DFT results

As measured, YTaO4 (C2/c) has an optical gap of 5.0 eV (single crystal, absorption edge from Tauc plots of polarized transmittance). YTaO4 (P-4m2) was studied in PBE0@PBE, where its calculated Eg^dir equals 5.438 eV.
Experiment gives BN (hexagonal (h-BN), P63/mmc) a smallest direct gap of 6.4 eV (film, 300 K, photocurrent spectroscopy). BN (P-6m2) was studied in GW (G0W0@PBE), where its calculated Eg^dir equals 6.181 eV.
Within HSE06@PBE, GeSi3O8 (C2) (+0.5% biaxial strain in the (001) plane) is found to have a calculated Eg^dir of 6.562 eV.
Within HSE03, Sr2CaGa3Ge3H3 (R3) is found to have a calculated Eg^dir of 1.327 eV.
In experiments on unstrained ScN (rock-salt, Fm-3m), the smallest direct gap is 2.1 eV. ScN (P6_3/mmc) (+3.38% shear, axes [0001] and [1-100]) was studied in r2SCAN meta-GGA, where its calculated Eg^dir equals 1.518 eV.
BiGa2N3 (P3m1) was studied in PBE0@PBE (remark: doubtful: the step to a band edge, which was taken from another method's bands, may not hold here), where its calculated Eg^dir equals 1.348 eV.
Within HSE06 hybrid DFT, InGaAl2P4 (R3m) (ε_biax = -3% in the (0001) plane) is found to have a calculated Eg^dir of 2.368 eV.
When Cd0.75Hg0.25Te (alloy, F-43m) is measured, the optical gap is 1.03 eV (film, electrodeposited, annealed at 300 C, optical absorption). Within HSE06@PBE, Cd3HgTe4 (Cm) (-0.5% biaxial strain in the (010) plane) is found to have a calculated Eg^dir of 1.023 eV.
CsO (Immm) (+3% [001] uniaxial strain) was studied in GLLB-SC, where its calculated Eg^dir equals 4.837 eV.
YGa2N3 (P3m1) was studied in HSE06@PBE, where its calculated Eg^dir equals 2.316 eV.
As measured, C (diamond, Fd-3m) has a smallest direct gap of 7.3 eV. Within DFT-LDA, hexagonal diamond (C) is found to have a calculated Eg^dir of 5.011 eV.
KNbS3 (R3m) (+1.5% strain along the [0001] axis, no transverse cell relaxation) was studied in HSE06@PBE, where its calculated Eg^dir equals 2.500 eV.
GaB2N3 (Imm2) was studied in HSE06@PBE, where its calculated Eg^dir equals 4.566 eV.
Within HSEsol, Bi2ScAlO6 (P4/mmm) is found to have a calculated Eg^dir of 2.128 eV.
AlTaO4 (P-4m2) was studied in DFT-LDA, where its calculated Eg^dir equals 2.997 eV.
Hf3ZrO8 (I-42m) (+3% strain along the [001] axis, no transverse cell relaxation) was studied in DFT (PBEsol), where its calculated Eg^dir equals 4.499 eV.
K4SnS4 (P-43m) was studied in HSE06@PBE, where its calculated Eg^dir equals 3.021 eV.
As measured, unstrained BaTiO3 (tetragonal, P4mm) has a smallest direct gap of 3.05 eV (single crystal, 298 K, from k^2 extrapolation, optical absorption edge). tetragonal BaTiO3 (ε_biax = +1.5% in the (100) plane) was studied in HSEsol, where its calculated Eg^dir equals 3.655 eV.
HfSn3O8 (Pm) (+0.8% [100] uniaxial strain) was studied in vdW-DF-cx, where its calculated Eg^dir equals 2.182 eV.
ZrSi5C6 (P3m1) was studied in HSE03, where its calculated Eg^dir equals 1.508 eV.
Within DFT (PBE), Ge3In2O6 (I4/mmm) is found to have a calculated Eg^dir of 0.988 eV.
Within GW (G0W0@PBE), BiScO3 (P3m1) is found to have a calculated Eg^dir of 1.924 eV.
Within HSE06@PBE, Mg2HfSiO6 (R3) (+2.4% uniaxial strain along [0001]) is found to have a calculated Eg^dir of 6.615 eV.
In experiments on unstrained Hf3N4 (cubic (c-Hf3N4), I-43d), the band gap is 1.8 eV. Within DFT (PBEsol), Hf3N4 (I-43d) (+2.4% (001) biaxial strain, out-of-plane dimension fixed) is found to have a calculated Eg^dir of 1.855 eV.
Experimentally, MgO (Fm-3m) has a band gap of 7.8 eV (direct). B4 MgO was studied in B3LYP, where its calculated Eg^dir equals 5.585 eV.
Experimentally, unstrained SiO2 (P42/mnm) has an optical gap of 8.75 eV (single crystal, 290 K, optical absorption threshold). Within PBE+D3(BJ), β-tridymite SiO2 (P6_3/mmc) (ε_biax = +1.6% in the (10-10) plane) is found to have a calculated Eg^dir of 5.310 eV.
Within LAK, In3GaAlAs5 (Cm) is found to have a calculated Eg^dir of 0.784 eV.
Sn3GeSi2N8 (Pm) (+1% [001] uniaxial strain) was studied in DFT (PBE), where its calculated Eg^dir equals 0.980 eV.
In the lab, SnO2 (tetragonal, P42/mnm) shows a band gap of 3.6 eV. SnO2 (I-4) was studied in DFT (PBE), where its calculated Eg^dir equals 2.276 eV.
Within GW (G0W0@PBEsol), Al3BN4 (P-43m) (ε_biax = +3.6% in the (001) plane) is found to have a calculated Eg^dir of 4.193 eV.
Measurements on CdS (P63mc) find a band gap of 2.42 eV (wurtzite, at Γ). wurtzite CdS (P6_3mc) was studied in HSE06+D3(BJ), where its calculated Eg^dir equals 2.278 eV.
Within HSE06@PBE, CdHgZnTe3 (Cm) is found to have a calculated Eg^dir of 0.997 eV.